crystal	symmetry	system	theory	remark	result	observed
WMoS4	-	sheet	PBEsol	-	lattice constant a 3.142 Å; lattice constant b 5.443 Å; mean distance to the nearest neighbour 2.394 Å; height between the outermost atoms 3.127 Å	-
In5GaPAs5	P3m1, no. 156	(0001) biaxial strain, ε = -0.75%	PET-OMat-S+D3(BJ) (machine-learned potential)	-	energy relative to the unstrained cell 1.136 meV/atom; mean in-plane stress, positive in tension -0.899 GPa	-
IrCu3Al8	C2	-	PBE	-	density of states within about 0.4 eV of the Fermi level 0.347 states/eV per atom	-
MnCo7	P4/mmm, no. 123	-	PBEsol	-	magnetic moment 1.35 μB per atom	-
GeSi2N4	Pm, no. 6	(100) biaxial strain, ε = +1.2%	PBE0@PBE	-	computed band gap 5.54 eV	-
PdPtSbBi	P3m1, no. 156	-	PBEsol	doubtful: it includes the strain energy of another functional's geometry	formation energy -0.35 eV per atom	-
polar orthorhombic HfO2	Pca21, no. 29	-	PET-MAD-S 1.6 (machine-learned potential)	-	volume 11.1 Å³ per atom	HfO2 (P21/c): volume 11.53 Å³/atom (diffraction)
SnSi4C5	R3m	-	PBE	-	hole mass (harmonic mean over directions) 0.578 m_e	-
B4N3P	Pmm2, no. 25	-	PBE+D4	-	electron effective mass 0.32 electron masses	-
Ga5AlN6	R3, no. 146	(0001) biaxial strain, ε = -2.4%	r2SCAN+rVV10	-	electron effective mass 0.22 electron masses	-
TiZrNTe2	-	ultrathin sheet, +0.75% in-plane biaxial strain	PBE	-	density of states within about 0.2 eV of the Fermi level 0.382 states/eV per atom; energy relative to the unstrained cell 1.626 meV/atom; mean in-plane stress, positive in tension 1.534 N/m	-
Mg2Zn3S4Se	R3m, no. 160	-	rev-vdW-DF2	-	formation energy -1.09 eV per atom	-
HfV3N4	Cmmm	-	PBE	doubtful	magnetic moment 0.16 μB per atom	-
SrCaCo4O8	Imm2	-	PBE+U	-	lattice constant a 8.058 Å; lattice constant b 9.270 Å; lattice constant c 5.127 Å	-
ScZnAlO4	R3m, no. 160	(0001) biaxial strain, ε = +2%	PBEsol	-	lattice constant a 3.283 Å; lattice constant c 24.83 Å; density 4.328 g/cm³; mean distance to the nearest neighbour 1.927 Å; shortest distance from Zn to its first shell of neighbours 1.949 Å; longest distance from Zn to its first shell of neighbours 1.997 Å	-
RbZn2BO3Br2	R32, no. 155	-	r2SCAN	-	hole mass (harmonic mean over directions) 2.122 m_e	-